First-principles data

Ag3NaK2C6N6 (space group P-31m, no. 162), point defect B_C, on 1 of 12 sublattice sites
functional: PBEsol
ΔE_sub: 2.0 eV

Mo11W (space group Immm, no. 71), neutral point defect V_Mo (site 3 of 5), 24-atom cell, Mo-rich growth conditions
functional: mBEEF
remark: doubtful: it includes the strain energy of another functional's geometry
E_form: 3.5 eV

titanium dibromide (TiBr2) (space group Cm, no. 8)
functional: rev-vdW-DF2
remark: doubtful: it relaxed to a cell whose proportions differ from the given one's by over 8%
electron band mass: 1.06 mₑ

NiAgK2Br6(10-10) slab (space group R-3, no. 148), slab thickness = 6.3 Å
functional: HSE06
remark: doubtful
electron affinity χ: 6.4 eV

Ir2Y5Sb (space group I4/mcm, no. 140)
functional: vdW-DF-cx
electronic DOS in a window of about ±0.4 eV centered on the Fermi energy: 0.877 states/eV per atom

SnPbAg2Cl6 (space group R3, no. 146)
functional: MACE-MPA-0 (machine-learned potential)
polycrystalline shear modulus in the Voigt-Reuss-Hill approximation: 3.53 GPa
polycrystalline Young's modulus (Hill): 10.03 GPa
elastic modulus C11: 27.44 GPa
elastic modulus C12: 23.37 GPa
elastic modulus C13: 15.56 GPa
elastic modulus C33: 25.11 GPa

Au2Cu (space group Pnma), (010) surface, 8.0 Å film
functional: vdW-DF3-opt1
remark: doubtful
electronic DOS in a window of about ±0.2 eV centered on the Fermi energy: 0.353 states/eV per atom

Ga6InP5As2 (space group R3m, no. 160)
functional: r2SCAN
lattice parameter a: 3.937 angstrom
c-axis lattice parameter: 67.88 angstrom

TlBi2Cl7 (space group P-1), neutral Cl vacancy (site 2 of 7), 40-atom cell
functional: PBEsol
average outward relaxation of the first-neighbor shell around the defect: 0.035 angstrom
maximum host-atom displacement: 0.331 angstrom

lithium cyanide (LiCN) (space group Pnma, no. 62), (010) facet, slab thickness = 9.1 Å
functional: HSE06
⟨d_NN⟩: 1.448 angstrom
film thickness t from the outermost nuclear positions: 7.405 angstrom
shortest nearest-neighbor distance: 1.160 angstrom

Cu4Pt3(101) slab (space group I4/mmm, no. 139), slab thickness = 8.2 Å
functional: r2SCAN+SOC
work function Φ: 4.9 eV

2H-tungsten ditelluride, point defect Ru_W, with 12.5% ruthenium
functional: GW (G0W0 from HSE06)
calculated widest DOS gap near the Fermi level E_F: 0.727 eV
calculated HOMO-LUMO energy gap ΔE_HL: 0.727 eV
expt.: WTe2 (1T' monolayer, Pmn21): band gap 0.06 eV (monolayer, film, ARPES)

AlCuTi6 (space group P-6m2, no. 187), neutral point defect Ti_i, 24 atoms per supercell, pure elements as reference
functional: r2SCAN+D3(BJ)-ATM
E_form: 2.1 eV

Sc10Sb5As3Se2 (space group Pm, no. 6)
functional: LDA
calculated band-gap energy: 0.0 eV

CaAu2Zn2Ga2 (space group R-3m), Ag substituting for Zn, 1 in 8
functional: PET-OMat-S (machine-learned potential)
ΔE_sub: 0.0 eV

CoOsBaO6(11-20) slab (space group P312, no. 149), slab thickness = 5.1 Å
functional: r2SCAN
surface energy per unit area: 0.5 J/m2

PdCoGe (space group P-62m)
functional: SOGGA
remark: not the ground state
electronic DOS in a window of about ±0.4 eV centered on the Fermi energy: 1.061 states/eV per atom
spin polarisation in the vicinity of the Fermi level: -68.78 %
largest on-site spin moment: 1.147 μB

GaCd2NO2 (space group Cmc2_1, no. 36)
functional: HSE06
theoretical density: 6.505 g/cm3
⟨d_NN⟩: 1.998 angstrom
lattice parameter a: 10.35 angstrom
b: 6.059 angstrom
c-axis lattice parameter: 5.545 angstrom
mean nearest-neighbour (NN) distance of cadmium for a coordination number of 4: 2.235 angstrom

Au4Cu3Zn (space group C2/m), Pd substituting for Cu (next to 8 Au and 4 Zn), 1 in 12
functional: r2SCAN
ΔE_sub: -0.4 eV

GaZnRhIr(110) slab (space group F-43m, no. 216), slab thickness = 4.2 Å
functional: PBEsol
surface energy per unit area: 2.1 J/m2

Sc4TiN4 (space group I4/m), La substituting for Sc, 1 in 16
functional: r2SCAN
remark: doubtful
ΔE_sub: 3.0 eV

SnZrHf2Se8 (space group P2/m, no. 10), point defect Sb_Se (site 3 of 4), on 1 of 16 sublattice sites
functional: rVV10
remark: doubtful: this method may have relaxed the cell to another structure than the given one
ΔE_sub: 1.3 eV

zircon-type scandium arsenate(110) slab (space group I4_1/amd, no. 141), slab thickness = 4.8 Å
functional: PBEsol
ionization energy: 7.9 eV

ZnNi6Mn (space group P-6m2, no. 187), neutral point defect Mn_Ni (site 1 of 2), 24-site supercell
functional: PBEsol
electronic DOS in a window of about ±0.4 eV centered on the Fermi energy: 1.130 states/eV per atom
spin polarisation in the vicinity of the Fermi level: -4.64 %
net μ_spin per cell: 19 μB
largest on-site spin moment: 3.027 μB